Simulation summary

When N substituting for O (N(O)) (2-fold site) in kalsilite (KAlSiO4) in P6_3, no. 173 (dopant: N, 12.5%) is calculated with PBE, the calculated largest energy gap near the Fermi level is 3.629 eV and the calculated energy separation between the highest filled and lowest empty states is 0.000 eV. We ran PBEsol+D3(BJ)-ATM on a neutral Ga vacancy in delafossite CuGaO2 in R-3m (28-atom cell, from the pure elements) and found that its E_f is 6.38 eV. We ran PBEsol on C substituting for N (C(N)) (next to 1 Ge) in CdGeN2 in P3m1, no. 156 (dopant: C, 5.56%) and found that its lattice parameter a is 3.272 angstrom, its c-axis length is 5.800 angstrom, its d_avg (doped site to nearest atom) is 1.835 angstrom and its volumetric strain based on volume per atom is 0.225 %. We ran PBEsol on a sheet of Hf2ZrS6 and found that its CBM depth below vacuum is 5.27 eV. We ran PET-OMAD-S (machine-learned potential) on the (010) surface of Pd2GeSi in Pmc21 (12.6 Å film) and found that its E_surf is 1.63 J m⁻². We ran PBEsol on PbSi5C6(10-10) in P31m, no. 157 (9.6 Å thick) (remark: doubtful: it includes the strain energy of another functional's geometry) and found that its E_surf is 2.54 J m⁻². We ran LDA on rocksalt ZrN and found that its density of states N(E) averaged over approximately E_F ± 0.2 eV is 0.312 states/eV per atom and its Fermi velocity averaged over the Fermi surface is 10.77 10⁵ m/s. When Ge3C in P-4m2 is calculated with GFN1-xTB (tight binding), the density of states N(E) averaged over approximately E_F ± 0.4 eV is 0.084 states/eV per atom and the alloy formation energy referenced to the Fd-3m phases of carbon and germanium is 783.0 meV per atom. We ran PBEsol on B substituting for Ge (site 1 of 3) in SnGe3Si2N8 in Pm (1 in 6) and found that its lattice parameter a is 7.827 angstrom, its b lattice parameter is 3.032 angstrom, its c-axis length is 7.983 angstrom, its mean dopant-site bond length (CN = 4) is 1.588 angstrom and its volumetric strain based on volume per atom is -3.797 %. When WMoGeSi3(010) in Amm2, no. 38 (9.2 Å thick) is calculated with PBE (remark: doubtful), the density of states N(E) averaged over approximately E_F ± 0.2 eV is 0.523 states/eV per atom. In experiments on W (Im-3m), the mean surface energy is 2.765 J/m². We ran PET-OMat-S (machine-learned potential) on W(110) (8.9 Å thick) and found that its E_surf is 3.16 J m⁻². We ran BLYP on the (100) surface of Ti5MoN6 in C2/m (13.4 Å film) and found that its electron work function is 2.81 eV. We ran PBEsol on Lu4SO5 in C2, no. 5 and found that its E_f is -3.24 eV/atom. When a neutral Ge vacancy defect (Vac(Ge)) in Pt2GeSi in Pmma, no. 51 (pure-element reservoirs, 32-atom supercell) is calculated with PBEsol, the E_f is 0.84 eV. When a two-dimensional structure of SnSb2Te4 in R-3m, no. 166 (1-layer-thick film) is calculated with LDA, the CBM depth below vacuum is 4.46 eV. Measurements on InAs0.50Sb0.50 (alloy, zinc blende, F-43m) find a band gap of 0.11 eV (film, 5 K, magneto-infrared transmission). We ran HSEsol on the (11-20) surface of In2AsSb in P3m1 (9.1 Å film) and found that its calculated smallest valence-to-conduction band gap at the same k-point is 1.374 eV. We ran PBE on the (100) surface of GaAlO3 in Pmn21 (9.2 Å film) (remark: doubtful: it includes the strain energy of another functional's geometry) and found that its E_surf is 0.87 J m⁻². We ran PBE+D3 on Mg2CdHg2S5 in I-4m2, no. 119 and found that its B_0 is 59 GPa. We ran PBEsol on the (10-10) surface of LiCaP in P-62m (18.0 Å film) and found that its average distance from each atom to its closest neighbor is 2.696 angstrom, its extent of the slab's atomic coordinates along the surface normal is 16.90 angstrom and its shortest nearest-neighbor distance is 2.566 angstrom. When SrZn2Cu3 in P6/mmm, no. 191 is calculated with PBE (remark: doubtful: it includes the strain energy of another functional's geometry), the SrCu5–SrZn5 mixing energy (P6/mmm endmembers as reference) is -11.67 meV per atom. We ran LDA on Au substituting for Ir (Au(Ir)) (site 2 of 2) in VIr3 in I4/mmm, no. 139 (1 in every 24 substituted) and found that its density of states N(E) averaged over approximately E_F ± 0.4 eV is 0.804 states/eV per atom. When NbNiSi in F-43m is calculated with PBE, the density of states N(E) averaged over approximately E_F ± 0.2 eV is 0.890 states/eV per atom and the Fermi velocity averaged over the Fermi surface is 3.278 10⁵ m/s. When the (10-10) surface of ZnO (P63mc) is measured, the electron affinity is 4.6 eV (single crystal, (10-10) face, sputtered and annealed, extrapolated to time zero after annealing, ARUPS). When ZnO(10-10) (11.2 Å thick) is calculated with PBE+U, the CBM depth below vacuum is 4.73 eV. When Ni (Fm-3m) is measured, the shear modulus is 76 GPa (fcc), the Young's modulus is 206 GPa (purity >98%), the C11 is 246.5 GPa (single crystal, 293 K, adiabatic), the C12 is 151 GPa, the C44 is 123.5 GPa (10 MHz pulse-echo) and the Poisson's ratio is 0.31 (293 K). When Ni is calculated with EAM (force field), the shear modulus (VRH average) is 83.92 GPa, the Young's modulus (Voigt–Reuss–Hill average) is 218.1 GPa, the c11 is 241.1 GPa, the c12 is 151.2 GPa, the c44 is 127.3 GPa and the ν_VRH is 0.299. When Ca8P2SbAsI4 in P-1, no. 2 is calculated with LAK (remark: doubtful: it includes the strain energy of another functional's geometry), the E_f is -1.56 eV/atom. We ran PBE on Ti3CoPd2Ge3 in Amm2, no. 38 and found that its density of states N(E) averaged over approximately E_F ± 0.2 eV is 0.780 states/eV per atom, its shear modulus (VRH average) is 65.13 GPa and its Young's modulus (Voigt–Reuss–Hill average) is 171.3 GPa. When Zn substituting for Ga (Zn(Ga)) in In3GaP4 in P-43m, no. 215 (1 in every 4 substituted) is calculated with r2SCAN (remark: doubtful), the ΔE_sub is 0.89 eV. We ran WC on NaCl-type YBi(110) (13.2 Å thick) and found that its density of states N(E) averaged over approximately E_F ± 0.2 eV is 0.268 states/eV per atom. When a neutral Ga vacancy defect (Vac(Ga)) (site 1 of 4) in Ga4Se3S in P3m1, no. 156 (32-atom supercell) is calculated with rev-vdW-DF2 (remark: doubtful), the net spin magnetic moment per cell is 0.340 Bohr magnetons and the largest single-site spin moment (m_max) is 0.039 Bohr magnetons. When TaVF(010) in Cm, no. 8 (6.1 Å thick) is calculated with LDA, the density of states N(E) averaged over approximately E_F ± 0.2 eV is 0.841 states/eV per atom. When In2Ga3AlSb6 in Pm, no. 6 is calculated with PBEsol (remark: doubtful: it includes the strain energy of another functional's geometry), the E_f is -0.10 eV/atom. When a (100)-oriented film of InBi (with a thickness of about 12 Å) is calculated with WC, the electron work function is 3.89 eV.